| formula | symmetry | case | experimental value | theory | remark | result |
|---|---|---|---|---|---|---|
| CdZn5S3Se3 | Cm | - | - | SCAN+rVV10 | - | calculated maximum gap around the Fermi energy 1.806 eV; calculated E_gap (HOMO-LUMO) 1.806 eV |
| AgCd2GaSe4 | I-42m | (100) surface, 6.0 Å slab | - | LDA | - | conduction band minimum below the vacuum level 4.66 eV |
| Mg2YAu2 | I4/mmm | (100) surface, 4.0 Å slab | - | r²SCAN | - | surface energy σ 1.05 J/m^2 |
| NaMg2InSe4 | I-42m | (100) surface, 15.6 Å slab | - | r2SCAN+D3(BJ) | - | surface energy σ 0.75 J/m^2 |
| O3-type NaTiS2 | - | - | - | LDA | - | density of electronic states g(E) within roughly 0.2 eV on either side of the Fermi level 0.689 states/eV per atom; average band velocity magnitude at E_F 2.855 10⁵ m/s |
| ordered GaP0.75Sb0.25 | Cm | (010) surface, 7.9 Å slab | - | PBEsol | - | conduction band minimum below the vacuum level 4.15 eV |
| Nb8Au | I4/mmm | (101) surface, 12.7 Å slab | - | MS1 | - | vacuum work function 3.57 eV |
| LaPdZnGe2 | I-4m2 | Ga atom occupying a Zn lattice site, 1-in-5 replacement | - | PBEsol | - | substitutional energy 0.13 eV |
| Ca2N2S | C2/c | - | - | LDA | doubtful: it includes the strain energy of another functional's geometry | E_form -1.41 eV atom⁻¹ |
| Ni8Sb | I4/mmm | - | - | GAM | doubtful: it includes the strain energy of another functional's geometry | E_form -0.11 eV atom⁻¹ |
| δ-MoN | P63mc | Re substituting for Mo (site 1 of 2), 1 in 16 | - | r²SCAN | - | cell parameter a 5.731 Å; c-axis length 5.642 Å; mean distance between the dopant and its 6 nearest neighbours 2.164 Å; volumetric strain based on volume per atom -0.137 % |
| FeCo4Pt | P6/mmm | (10-10) surface, 6.9 Å film | - | HSE06 | - | magnetic moment per atom 1.91 μ_B/atom |
| HfSeHBr | - | neutral Hf vacancy defect in a sheet, supercell of 36 atoms | - | PBEsol | doubtful | ionization potential 6.24 eV |
| LaBiO3 | Pnma | (100) surface, 9.7 Å slab | - | BEEF-vdW | - | ionization potential 5.59 eV |
| Ag3PTe4 | Pmn21 | (100) surface, 13.0 Å film | - | PBEsol | - | ionization potential 4.53 eV |
| CrPd3Au | C2/c | (001) surface, 9.0 Å slab | - | r²SCAN | not the ground state | magnetic moment per atom 0.80 μ_B/atom |
| CuTi4InSe8 | I-4m2 | - | - | BEEF-vdW | - | density of electronic states g(E) within roughly 0.4 eV on either side of the Fermi level 0.556 states/eV per atom; spin polarisation near the Fermi level 63.28 %; maximum atom-resolved spin moment 0.759 μB |
| Mg7YZn5 | Cm | neutral Zn vacancy defect (12-fold site), 26-atom supercell, referenced to the pure elements | - | r²SCAN | - | defect formation energy 1.39 eV |
| RbK2I3 | P-3m1 | (11-20) surface, 12.6 Å slab | - | HSE06 | - | average nearest-neighbor distance 3.525 Å; film thickness measured between the outermost atomic centers 10.27 Å; shortest interatomic contact 3.446 Å |
| Pd3PtZn2 | P4/mmm | - | - | HSE06 | - | density of electronic states g(E) within roughly 0.4 eV on either side of the Fermi level 0.341 states/eV per atom |
| LuScS2Br2 | Pmm2 | two-dimensional (2D) nanosheet, 1 layer thick | - | optB88-vdW | doubtful | conduction band minimum below the vacuum level 4.48 eV |
| RhNi | I4_1/amd | neutral H interstitial, supercell size: 36 atoms, chemical potential limit: Rh-rich | - | r2SCAN+SOC | doubtful: it includes the strain energy of another functional's geometry | defect formation energy 0.23 eV |
| Sr5Si4 | - | slab model of the (010) surface, approximately 7 Å thick, with Ca on the outermost Sr sites | - | HSE06 | - | calculated E_g 0.00 eV |
| ZrW2O8 | Pmn21 | Se substituting for O (site 4 of 6), 1 in 32 | undoped ZrW2O8 (P213): band gap 4.0 eV | HISS | - | calculated maximum gap around the Fermi energy 3.704 eV; calculated E_gap (HOMO-LUMO) 3.704 eV |